Calculated properties

Sr2TiRuO6 (No. 123) (-3% biaxial strain in the (001) plane) was studied in optB88-vdW, where its atomic volume equals 11.7 Å³/atom. Ta3W4Ag (No. 6) (at 10 GPa) was studied in PET-OMat-S (machine-learned potential), where its atomic volume equals 16.3 Å³/atom. La2YScO6 (No. 38) was studied in PET-MAD-S 1.6 (machine-learned potential), where its atomic volume equals 15.0 Å³/atom. SrScCu10 (No. 191) (+1.5% uniaxial strain along [0001]) was studied in PBE, where its atomic volume equals 15.4 Å³/atom. K4OI2 (I4/mmm) (-2% biaxial strain in the (100) plane) was studied in PET-OMat-S+D3(BJ) (machine-learned potential), where its atomic volume equals 33.1 Å³/atom. Within PBE+U, cubic BaTiO3 (Pm-3m) (+4.5% uniaxial strain along [001]) is found to have an atomic volume of 13.5 Å³/atom. In experiments on unstrained BaTiO3 (Pm-3m), the volume is 12.87 Å³/atom (diffraction). Within rigid-ion Morse (force field), Mg5ZnO6 (No. 65) (at 4 GPa) is found to have an atomic volume of 9.2 Å³/atom. Pd3Nb2Se8 (Pbam) (-1.2% uniaxial strain along [100]) was studied in PET-OMat-S+D3(BJ) (machine-learned potential), where its atomic volume equals 21.5 Å³/atom.